When scheelite SrWO$_{4}$ (I4$_{1}$/a) is calculated with HSE06, the computed bandgap is 6.07 eV.
We ran HSE06 on NaScTi$_{2}$O$_{6}$ (P2$_{1}$/m) and found that its computed bandgap is 3.91 eV.
When HfZrP(0001) surface (P6$_{3}$mc) is calculated with r²SCAN, the γ$_{surf}$ is 1.88 J m⁻².
When ZrTe$_{5}$ (Cmcm) is calculated with PBE, the net spin moment is 0.00 μB/atom.
When Ba$_{2}$TaBN$_{4}$ (I$\bar{4}$) is calculated with r²SCAN, the ΔH$_{f}$ is -1.04 eV/atom.
When TlY$_{2}$O$_{3}$Cl$_{3}$ (P$\bar{3}$m1) is calculated with r2SCAN+rVV10, the net spin moment is 0.00 μB/atom.
We ran r²SCAN on Tl$_{2}$O$_{3}$ (R$\bar{3}$c) and found that its net spin moment is 0.00 μB/atom.
When Bi$_{2}$MnTe$_{3}$I$_{2}$ (R$\bar{3}$m) is calculated with r2SCAN with spin-orbit coupling in second variation, the orbital moment m$_{L}$ of the most magnetic atom calculated with r²SCAN is 0.015 μB.
When MnFe$_{3}$N$_{4}$ (I$\bar{4}$2m) is calculated with r²SCAN, the net spin moment is 0.10 μB/atom.
We ran PBE on HfZnGa$_{3}$ (P4/mmm) and found that its shear modulus G is 46 GPa and its elastic modulus is 117 GPa.
When HfPdAl (Pnma) is calculated with r²SCAN, the mass density is 9.96 g/cm3, the energy above the lowest-energy combination of other phases is 50 meV atom⁻¹, the cohesive energy E$_{c}$ is 5.40 eV/atom and the DOS(E$_{F}$) is 0.56 per eV per atom.
We ran PBE on V$_{3}$HO$_{3}$ (Pm$\bar{3}$m) and found that its shear modulus G is 153 GPa and its elastic modulus is 384 GPa.
We ran r²SCAN on NaCaScO$_{3}$ (C2/m) and found that its net spin moment is 0.00 μB/atom.
We ran GW (G₀W₀@r2SCAN) on RbKS (Pnma) and found that its computed bandgap is 4.30 eV.
When BaSi$_{3}$ (P6$_{3}$/mmc) is calculated with r²SCAN, the net spin moment is 0.00 μB/atom.
We ran r²SCAN on Sr$_{2}$MnRuO$_{6}$ (P4/m) and found that its ΔH$_{f}$ is -2.33 eV/atom.
When Li$_{4}$TiO$_{4}$ (P$\bar{4}$2$_{1}$c) is calculated with r²SCAN, the net spin moment is 0.00 μB/atom.
We ran r²SCAN on KFe3S6 (I4/mcm) and found that its largest local moment is 2.90 μB, its magnetization is 0.00 T, its abs((N_↑ − N_↓)/(N_↑ + N_↓)) at E$_{F}$ is 0.0 % and its energy of the lowest non-ferromagnetic order relative to the ferromagnetic state is -193 meV per magnetic atom.
When Sr$_{4}$Co$_{2}$Fe$_{2}$O$_{11}$ (Fmmm) is calculated with r2SCAN+U, the ΔH$_{f}$ is -2.15 eV/atom.
When Tb$_{3}$Mg$_{11}$Ru$_{2}$ (P4/mmm) is calculated with r²SCAN (remark: 4f moments left out), the net spin moment is 0.00 μB/atom.
In the lab, SrAl2O4 (P21) shows a volume of 13.71 Å³/atom (diffraction). When β-SrAl$_{2}$O$_{4}$ (P6$_{3}$22) is calculated with r2SCAN+U, the cell volume per atom is 14.0 Å^3/atom.
We ran r²SCAN on C14 TiMn$_{2}$ and found that its net spin moment is 0.00 μB/atom.
When Ir3SbS4 (C2) is calculated with r2SCAN+rVV10, the ΔH$_{f}$ is -0.46 eV/atom.
In experiments on K2B6O10 (phase not stated), the formation enthalpy is -1107.4 kcal/mol (polycrystal, 298 K, solution calorimetry). We ran PBE on KB$_{3}$O$_{5}$ (Cc) and found that its ΔH$_{f}$ is -2.41 eV/atom.
We ran HSE06 on Cs3Bi (Fm-3m) and found that its bulk modulus K at the HSE06 level is 10 GPa, its G$_{HSE06}$ is 4 GPa and its HSE06 Young's modulus is 11 GPa.
We ran DD-RSH-CAM with spin-orbit coupling on LiHg$_{2}$InTe$_{4}$ (I$\bar{4}$2m) and found that its offset of the lowest direct gap above the band gap calculated with DD-RSH-CAM is 0.00 eV.
When CoF3 (P321) is measured, the volume is 12.25 Å³/atom (diffraction). When CoF$_{3}$ (R$\bar{3}$c) (NSP calculation) is calculated with r2SCAN+U, the cell volume per atom is 10.0 Å^3/atom.
When Er2RhPt (P4/mmm) is calculated with PBE, the mass density is 13.02 g/cm3, the energy above the lowest-energy combination of other phases is 35 meV atom⁻¹ and the DOS(E$_{F}$) is 0.50 per eV per atom.
When anti-Ruddlesden-Popper Ba4Sb2O (I4/mmm) is calculated with r²SCAN, the ΔH$_{f}$ is -1.79 eV/atom.
We ran r²SCAN on LaRh$_{2}$Si (Cmcm) and found that its cell volume per atom is 18.8 Å^3/atom.
When Lu$_{3}$Au$_{3}$Sb$_{4}$ (I$\bar{4}$3d) is calculated with G0W0 with spin-orbit coupling, the computed bandgap is 0.94 eV.
In the lab, KSeH (R-3m) shows a formation enthalpy of -35.9 kcal/mol (298 K). We ran r²SCAN on KSeH (P2$_{1}$/m) and found that its ΔH$_{f}$ is -0.83 eV/atom.